Calculations on HfZrMn4 (P63mc) with PBE (remark: doubtful: it includes the strain energy of another functional's geometry) yield a ΔH_mix relative to ZrMn₂ (P63/mmc) and HfMn₂ (P63/mmc) of 0.622 meV/atom. Calculations on the (010) Ge2 Pt1 surface (Pnnm) (12.4 Å film) with PBEsol yield a WF of 4.62 eV. With PBE, we obtain for the (010) surface of LaCu2InO4 (C2/m) (3.6 Å film) a surface energy σ of 0.50 J m-2. In experiments on SnSe (orthorhombic (GeS-type, Pnma)), the ionisation energy is 4.92 eV ((100) face, XPS secondary cut-off). With RPBE, we obtain for the (001) rock-salt SnSe surface (Fm3̄m) (12.0 Å film) an ionization energy of 4.22 eV. Calculations on a sheet of Ga3Te2Se (Cm) (1 layer) with LDA (remark: doubtful: it includes the strain energy of another functional's geometry) yield a ΔE_f of -0.32 eV/atom. With MACE-MPA-0 (machine-learned potential), we obtain for the (101) Bi1 Br1 O4 Sc2 surface (P4/mmm) (10.8 Å film) a surface energy σ of 0.39 J m-2. Calculations on the (110) chalcopyrite BeSnP₂ surface (3.8 Å film) with HSE06@PBE yield a calculated min. direct gap of 2.144 eV. Calculations on the (010) Cu5 Mg3 surface (Amm2) (17.9 Å film) with LDA yield a WF of 4.41 eV. With r2SCAN+rVV10, we obtain for Hᵢ⁰ in Ag1 Br6 Cs2 Y1 (Fm3̄m) (30-atom cell, from the pure elements) (remark: doubtful: it includes the strain energy of another functional's geometry) a defect formation enthalpy ΔH_f of 2.28 eV. Calculations on V(Te)⁰ (4-fold site) in a sheet of La1 Te3 (32-atom cell, Te-rich) with r2SCAN (remark: doubtful: it includes the strain energy of another functional's geometry) yield a defect formation enthalpy ΔH_f of 0.52 eV. Calculations on ThRh2Si2 (I4/mmm) with r2SCAN+SOC yield a density of states within about 0.2 eV of the Fermi energy of 0.495 states/eV per atom. Experiment gives undoped PbBr2 (Pnma) a band gap of 4.23 eV (from exciton spectrum). With r2SCAN+rVV10, we obtain for a neutral Br-on-Pb antisite (site 2 of 3) in PbBr2 (P3m1) (36-atom cell) a calculated largest E_g near the Fermi energy of 1.458 eV and a calculated HOMO-LUMO energy gap ΔE_HL of 0.000 eV. Calculations on a free-standing 2D crystal of In1 Sb1 Se1 Te2 (R3m) (3 layers) with LDA yield a cleavage energy E_cl of 0.32 J m-2. Calculations on a neutral Si-on-Co antisite in IrCoSi2 (P21) (32-atom cell, from the pure elements) with RPBE (remark: doubtful: it includes the strain energy of another functional's geometry) yield a defect formation enthalpy ΔH_f of 3.96 eV. With MACE-MPA-0 (machine-learned potential), we obtain for V(Zr)⁰ (site 3 of 3) in Hf3 N4 O6 Zr3 (Cm) (32-atom cell, from the pure elements) a defect formation enthalpy ΔH_f of 10.41 eV. With PBEsol, we obtain for the (100) Ge1 O4 Sn1 surface (P4̄2₁m) (6.9 Å film) a mean NN distance of 1.897 Å, a vertical distance between the film's topmost and bottommost nuclei of 6.706 Å and a shortest interatomic contact of 1.822 Å.